{"compound": "Ta(TeO3)2Cl", "space_group": "P-1", "method": "r2SCAN", "clamped-ion dielectric permittivity ε(∞)": 4.58}
{"compound": "Tm3W2O3S4Cl3", "space_group": "P3", "method": "vdW-DF-cx", "average volume per atom [Å³ per atom]": 19}
{"compound": "Ti4OS7", "space_group": "P2_1/m", "method": "HSE06", "calculated energy gap [eV]": 0.7}
{"compound": "RbTaO3", "space_group": "Amm2", "method": "r2SCAN", "average volume per atom [Å³ per atom]": 13, "experimental value": "RbTaO3 (C2/m): volume = 16.53 Å³/atom (diffraction)"}
{"compound": "Mg2Rh3Al2", "space_group": "P4/mmm", "method": "r2SCAN", "magnetic moment per atom [μ_B/atom]": 0.0}
{"compound": "LaRhC2", "space_group": "Amm2", "method": "PBEsol with the coupling to phonons", "γ [mJ/(mol K²)]": 2.03}
{"compound": "Y3CdO", "space_group": "Pm-3m", "method": "phonons alone in r2SCAN, at 300 K", "r2SCAN electron mean free path at 300 K [nm]": 10.0}
{"compound": "NaH2F2(BF4)", "space_group": "C2", "method": "the Bethe-Salpeter equation for an X-ray absorption spectrum (on r2SCAN's bands)", "X-ray absorption cross section at the first maximum of the boron K edge from the Bethe–Salpeter equation [Mb]": 16.528}
{"compound": "MgGeAs", "space_group": "Cmcm", "method": "r2SCAN", "energy width ΔE of the transparent range above the lowest plasmon resonance [eV]": 0.00, "width of the hyperbolic energy window [eV]": 1.22, "C* (CIE L*C*h)": 7, "L* value": 58, "CIE a*": 5, "color coordinate b*": -5}
{"compound": "BaPtSb", "space_group": "P-6m2", "method": "phonons alone in r2SCAN, at 300 K", "r2SCAN electron mean free path at 300 K [nm]": 4.3}
{"compound": "LiAg3O2", "space_group": "Ibam", "method": "HSE06", "magnetic moment per atom [μ_B/atom]": 0.0}
{"compound": "BiAsO3", "space_group": "P4_1", "method": "r2SCAN", "magnetic moment per atom [μ_B/atom]": 0.0}
{"compound": "Th3P4-type Th3Sb4", "method": "PBEsol, at 300 K with vibrations", "finite-temperature volume V at 300 K (DFT-PBEsol, vibrations included) [Å³ per atom]": 29.19, "experimental value": "volume = 29.51 Å³/atom (diffraction)"}
{"compound": "TaPdAu", "space_group": "Pnma", "method": "a learned potential, at 300 K with vibrations, on a structure that the potential relaxed and DFT didn't", "finite-temperature volume V at 300 K (MLIP, vibrations included) [Å³ per atom]": 16.05}
{"compound": "high-temperature Li3InBr6", "method": "r2SCAN+rVV10", "average volume per atom [Å³ per atom]": 25}
{"compound": "KI3Cl2", "space_group": "C2", "method": "r2SCAN+rVV10", "remark": "without LO-TO splitting", "maximum zone-center phonon frequency (no LO-TO splitting) [1/cm]": 247}